Simulation summary

| compound | symmetry | system | lab value | method | remark | result |
|---|---|---|---|---|---|---|
| RuPt2CuAl8 | P422 | neutral Ru-on-Pt antisite (next to 8 Al and 2 Cu), 24-atom cell | - | r2SCAN | - | mean outward shift of the defect site's first shell of neighbours -0.039 Å; largest shift of a host atom 0.075 Å |
| Be2Hf | P6/mmm | neutral vacancy on the Be sublattice, 36-atom cell, Hf-rich | - | GAM | doubtful: it includes the strain energy of another functional's geometry | formation energy 2.1 eV |
| BaCaAu2 | P4/mmm | (110) surface, 10.6 Å film | - | MACE-MPA-0 (machine-learned potential) | - | surface energy 0.4 J/m² |
| Li4SnPbI8 | P-1 | - | - | N12 | doubtful | hole mass (harmonic mean over directions) 0.587 m_e |
| SrCa2Te3 | Immm | (001) surface, 20.4 Å film | - | LDA | - | electron affinity 3.5 eV |
| KSnBr3 | Cmcm | (100) surface, 8.6 Å film | - | PBEsol | - | theoretical smallest direct gap 2.144 eV |
| Rh3Al | P4/mbm | Al-site Cd, 1 in 8 | - | HISS | - | density of states within about 0.4 eV of the Fermi level 0.507 states/eV per atom |
| melanothallite (Cu2OCl2) | - | - | - | PBEsol | - | density of states within about 0.4 eV of the Fermi level 0.681 states/eV per atom |
| MnGeS4 | C2/m | nanosheet, 2 layers | - | rVV10 | - | cleavage energy 0.5 J/m² |
| HfTiAg10 | I4/mmm | - | - | HSE06 | - | formation energy 0.1 eV per atom |
| YbOs2 | P63/mmc | Lu substituting for Yb, 1 in 12 | - | HSE06 | - | density of states within about 0.4 eV of the Fermi level 0.887 states/eV per atom |
| MgCdZn4O6 | Pm | Mg-site In, 1 in 4 | - | r2SCAN | - | lattice constant a 5.702 Å; lattice constant b 3.291 Å; lattice constant c 8.104 Å; mean distance from the doped site to its 4 nearest neighbours 2.089 Å; change in volume per atom 1.699 % |
| Nb3Ru4Cu | I4/mmm | (100) surface, 6.6 Å film | - | HSE06 | - | work function 4.7 eV |
| CsVAs2S7 | C2 | - | - | HSE06 | - | theoretical band gap 2.3 eV |
| kesterite Cu2ZnGeS4 | I-4 | - | band gap = 2.25 eV (single crystal, spectroscopic ellipsometry at room temperature) | evGW@r²SCAN | - | theoretical widest gap near the Fermi level 1.506 eV; theoretical gap between filled and empty levels 1.506 eV |
| In3GaAlAsSb4 | Pm | - | - | PET-OMat-S+D3(BJ) (machine-learned potential) | - | volume 31 Å³ per atom |
| Mn3WO6 | R3 | neutral vacancy on the Mn sublattice (site 2 of 3), 40-atom cell, from the pure elements | - | r²SCAN+rVV10 | doubtful: it includes the strain energy of another functional's geometry | formation energy 2.6 eV |
| YClBr2 | C2/m | sheet, 5 layers | - | optPBE-vdW | - | theoretical band gap 3.9 eV |
| Ag3Zn6Ga2BO12 | I222 | - | - | HSE06 | - | theoretical band gap 1.7 eV |
| Na2YAgI6 | R3 | neutral vacancy on the I sublattice (4-fold site), 30-atom cell, from the pure elements | - | vdW-DF2 | doubtful: it includes the strain energy of another functional's geometry | formation energy 3.0 eV |
| Zr2VCo2Cu | C2/m | - | - | r2SCAN | - | theoretical band gap 0.0 eV |
| MgCdHgTe3 | Cm | (010) surface, 9.2 Å film | - | HSE06 | - | electron affinity 3.6 eV |
| BaAg2IrF8 | P2/m | - | - | HSEsol | - | largest spin moment on one atom 0.619 μB |
| antiperovskite Co3PdN | - | Pd-site Cu, 1 in 8 | - | r2SCAN | - | lattice constant a 3.782 Å; mean distance from the doped site to its 12 nearest neighbours 2.642 Å; change in volume per atom -0.623 % |